Computed values

AuF₆MgNa in P312, No. 149
functional: vdW-DF-C09
volume per atom: 13.4 A^3/atom

Au₂CsRbSe₂ in Amm2, No. 38
functional: r2SCAN
volume per atom: 35.1 A^3/atom

C₆Ti₃WZr₂ in P4/mmm, No. 123
functional: PET-MAD-S 1.6 (machine-learned potential)
volume per atom: 11.2 A^3/atom

CaI₆MgV in P312, No. 149
functional: LDA
volume per atom: 33.6 A^3/atom

Cu₂KSbSe₄ in I4̄2m, No. 121
functional: HSE06
volume per atom: 26.8 A^3/atom

K₃Lu₃S₅Se in P31m, No. 157
functional: r²SCAN+D3(BJ)
volume per atom: 25.1 A^3/atom

calcium silicon nitride in Cmce, No. 64
functional: MS-PBEl
volume per atom: 12.9 A^3/atom
expt.: CaSiN2 (Pbca): volume 12.11 Å³/atom (150 K, diffraction)

Au₄Bi₂GeS in I4/mmm, No. 139
functional: HISS
volume per atom: 21.4 A^3/atom

titanium tritelluride in P2₁/m, No. 11, at 8 GPa
functional: LDA
volume per atom: 23.0 A^3/atom

HfMo₅Nb₂ in I4/mmm, No. 139
functional: r²SCAN+SOC
volume per atom: 16.7 A^3/atom

aluminium nitride in R3m, No. 160, -0.8% uniaxial strain along [0001]
functional: rSCAN
volume per atom: 10.3 A^3/atom
expt.: unstrained AlN (P63mc): volume 10.43 Å³/atom (diffraction)

HgZn3STe3 in R3m
functional: r²SCAN+D3(BJ)-ATM
volume per atom: 27.4 A^3/atom

Ag₂BaCaZn₂ in P3̄m1, No. 164
functional: PET-OMAD-S (machine-learned potential)
volume per atom: 24.4 A^3/atom

S₆Te₂V₃W in P3m1, No. 156
functional: r²SCAN+rVV10
volume per atom: 19.6 A^3/atom

ClCsF₆ in R3̄m, No. 166, -1% uniaxial strain along [11-20]
functional: HISS
volume per atom: 18.9 A^3/atom

CdHg6S7 in R3m
functional: HSE06
volume per atom: 25.9 A^3/atom

ordered Sc₀.₆₂₅Al₀.₃₇₅N in Pmmm, No. 47
functional: OFR2
volume per atom: 10.3 A^3/atom

Ta4AsP3 in Cm
functional: HSE03
volume per atom: 16.0 A^3/atom

Rb3SbTe3 in R3m
functional: HSE06
volume per atom: 44.5 A^3/atom

CGeSi₆ in R3m, No. 160, at 15 GPa
functional: HSE06
volume per atom: 16.1 A^3/atom

baria in P4₂/mnm, No. 136
functional: PBEsol
volume per atom: 26.4 A^3/atom

As₄Mg₅Sr in P3̄m1, No. 164
functional: PET-OMat-S+D3(BJ) (machine-learned potential)
volume per atom: 22.4 A^3/atom

ordered RhCd₀.₅Zn₁.₅ in Cmmm, No. 65
functional: LDA
volume per atom: 13.9 A^3/atom

Ag₂Ca in Imma, No. 74, -3% biaxial strain in the (010) plane
functional: r²SCAN+D3(BJ)-ATM
volume per atom: 21.9 A^3/atom
expt.: unstrained Ag2Ca (Imma): volume 23.05 Å³/atom (diffraction)